First-principles data

We ran r²SCAN on a (110)-oriented Ti₂AuCu surface [P4mm] (4.5 Å thick film) (remark: doubtful: it includes the strain energy of another functional's geometry) and found that its surface formation energy is 1.8 J m-2.

We ran LDA on an ultrathin sheet of Pt₃Se₄Te₂ [P3m1] (N = 2 layers) (remark: doubtful) and found that its density of electronic states g(E) within roughly 0.2 eV on either side of the Fermi level is 0.287 states/eV per atom.

We ran PBEsol on the (110) surface of TiNiSi [F-43m] (5.9 Å film) and found that its workfunction is 4.2 eV.

We ran PBEsol on a (100) film of Al2Cu (about 13 Å thick, with Ir for the outermost Cu) and found that its density of electronic states g(E) within roughly 0.2 eV on either side of the Fermi level is 0.387 states/eV per atom.

We ran LAK on a N atom occupying an O lattice site (next to 2 Zr) in ordered Hf₀.₅Zr₀.₅O₂ [P4̄m2] (substituted fraction x = 1/16) and found that its calculated largest spacing between adjacent energy levels near the Fermi level is 2.796 eV and its calculated energy gap between occupied and unoccupied states is 1.102 eV.

We ran PBEsol on SnIn [C2/m] and found that its density of electronic states g(E) within roughly 0.2 eV on either side of the Fermi level is 0.471 states/eV per atom and its average electron speed at the Fermi level is 12.97 10⁵ m/s.

When the (11-20) surface of Ga2AlN3 [P3m1] (9.5 Å film) is calculated with LDA, the calculated Eg is 1.9 eV. Experiment gives Ga2AlN3 (alloy, P63mc) a band gap of 4.09 eV (film, photoluminescence peak).

We ran PBE+D3(BJ) on a (0001)-oriented Li₃Al₂ surface [R3̄m] (9.4 Å thick film) and found that its calculated Eg is 0.0 eV.

When the neutral H interstitial in MgCu₄Sn [F4̄3m] (24-atom cell, μi = μi(pure element)) is calculated with PBEsol, the E_form is 0.4 eV.

When the (110) surface of LiAg2Ga [Fm-3m] (4.4 Å film) is calculated with PBE, the calculated Eg is 0.0 eV.

We ran PBEsol on a S atom occupying an I lattice site in CsCl-type RbI [Pm3̄m] (substituted fraction x = 1/16) (remark: doubtful: it includes the strain energy of another functional's geometry) and found that its energy of substitution is 2.9 eV.

When Zr substituting for Hf in Hf2CN [R-3m] (1 in 14) is calculated with r²SCAN, the energy of substitution is 0.2 eV.

When the (001) surface of Ta3Ge4Si2 [C2] (20.0 Å film) is calculated with PBEsol, the surface formation energy is 2.3 J m-2.

We ran PBEsol on dhcp Al and found that its density of electronic states g(E) within roughly 0.2 eV on either side of the Fermi level is 0.401 states/eV per atom and its average electron speed at the Fermi level is 12.99 10⁵ m/s.

When WRuO4 [Cmmm] is calculated with PBEsol, the incompressibility is 281 GPa.

We ran PBEsol on a neutral Sr vacancy in SrAl₂Si₂ [P3̄m1] (30-atom cell, μi = μi(pure element)) and found that its E_form is 3.6 eV.

When a neutral Al vacancy in ordered In₀.₅Ga₀.₂₅Al₀.₂₅N [Pm] (32-atom cell, μi = μi(pure element)) is calculated with PET-OMat-S (machine-learned potential), the E_form is 9.0 eV.

We ran TPSS on Mg₆As₂PBr₃ [R32] and found that its CBM effective mass is 0.23 mₑ.

We ran r2SCAN+rVV10 on a (010)-oriented Ga₃As₂Sb surface [Imm2] (18.8 Å thick film) and found that its ionisation energy is 4.8 eV.

We ran revPBE on BaSnHfZrO₆ [Fmm2] (remark: doubtful: it includes the strain energy of another functional's geometry) and found that its formation energy per atom is -2.7 eV atom⁻¹.

We ran PBE0@PBE on an ultrathin sheet of ordered GeTe₀.₅Se₀.₅ [Pmc2₁] (N = 3 layers) and found that its calculated Eg is 1.4 eV.

When a Si atom occupying a Sb lattice site (3-fold site) in Sb₂SSeTe [R3m] (substituted fraction x = 1/14) is calculated with PBE+D3(BJ), the cell parameter a is 4.054 angstrom, the c is 28.34 angstrom, the average of the 3 shortest interatomic distances from the doping site is 2.200 angstrom and the atomic volume change ΔΩ/Ω0 is -0.301 %.

When WSiC2 [P3m1] is calculated with r²SCAN, the density of electronic states g(E) within roughly 0.4 eV on either side of the Fermi level is 0.336 states/eV per atom.

We ran PBEsol on a (010)-oriented BaSnS₂ surface [P2₁/c] (6.0 Å thick film) and found that its nearest-neighbor distance averaged over all atoms is 2.671 angstrom, its distance between the top and bottom atomic planes of the slab is 3.066 angstrom and its minimum distance between any two atoms is 2.541 angstrom.